Crystal  Symmetry  Case  lab value  Method  Remark  Result
HfLaNO2  Pmma  -  -  DFT-PBEsol  -  lowest optical phonon frequency at Γ (imaginary shown as negative) -230.3 cm⁻¹
ordered CdSe0.5Te0.5  P3m1  -1.5% (0001) biaxial strain  -  PET-OMat-S (machine-learned potential)  -  strain energy per atom 3.304 meV/atom; half-trace of the in-plane stress tensor (compression negative) -1.091 GPa
CuGaInO4  R3m  under uniaxial strain of +1% in the [0001] direction  -  SevenNet-l3i5 (machine-learned potential)  -  V/N 12.0 Å^3/atom
WSSe  P-3m1  -  WSSe (P3m1): optical gap = 1.89 eV (film, 1 layer, 4 K, reflectance contrast and photoluminescence)  DFT-r2SCAN  -  calculated band gap Eg 0.84 eV
PbSi4CGe4  R3m  -  -  MACE-MPA-0 (machine-learned potential)  -  stiffness matrix element C11 71.61 GPa; stiffness matrix element C12 17.54 GPa; stiffness matrix element C13 -81.29 GPa; stiffness matrix element C33 -546.6 GPa; stiffness matrix element C44 -7.57 GPa
Fe2MnSn  P4/mmm  -  -  DFT-PBEsol  -  density of states N(E) averaged over approximately EF ± 0.4 eV 1.009 states/eV per atom; electron spin polarization in an energy window around EF -4.15 %; maximum atom-resolved spin moment 2.759 Bohr magnetons
HfRu2IrO8  Pmmm  +3% biaxial strain in the (100) plane  -  DFT-PBE  -  density of states N(E) averaged over approximately EF ± 0.4 eV 0.635 states/eV per atom; strain energy per atom 22.63 meV/atom; half-trace of the in-plane stress tensor (compression negative) 10.37 GPa
titanium monosilicide  Cmmm  -  TiSi (Pnma): formation enthalpy = -145 kJ/mol (direct reaction calorimetry)  MACE-MPA-0 (machine-learned potential)  -  heat of formation -0.54 eV atom⁻¹
AlGaP2  P3m1  -2% biaxial strain in the (0001) plane  -  DFT-PBE  -  V/N 20.2 Å^3/atom
RuIr2NbO8  Cmmm  -  -  DFT-r2SCAN  -  density of states N(E) averaged over approximately EF ± 0.4 eV 0.375 states/eV per atom
ordered Ta0.5Nb0.5C  Pmma  -  -  DFT-PBEsol  without LO-TO splitting  highest Γ-point phonon frequency 749 cm⁻¹
Co3Nb2O8  C2/c  -  -  PBE+U  -  heat of formation -2.24 eV atom⁻¹
C2ScV  R-3m  -0.75% (0001) biaxial strain  -  PET-MAD-S 1.6 (machine-learned potential)  -  strain energy per atom 1.826 meV/atom; half-trace of the in-plane stress tensor (compression negative) -3.750 GPa
CdO  Fm-3m  -  formation enthalpy = -61.7 kcal/mol, or -1.34 eV/atom (monteponite, 298 K)  PBE+D3(BJ)  -  heat of formation -1.07 eV atom⁻¹
Ga3AlSb4  R3m  +2.25% shear strain between [0001] and [1-100]  -  SevenNet-l3i5 (machine-learned potential)  -  strain energy per atom 0.718 meV/atom; tangential stress 0.344 GPa
Na4H3F  Pm-3m  -0.5% uniaxial strain along [110]  -  DFT-PBEsol  -  V/N 13.3 Å^3/atom